Computed values

At the r2SCAN level, TaPt2 (I4/mmm) shows an atomic volume of 16.2 Å³ per atom. In experiments on TaPt2 (Cmcm), the volume is 15.90 Å³/atom (diffraction).
According to MS0, TaW (P4/nmm) has an atomic volume of 16.4 Å³ per atom.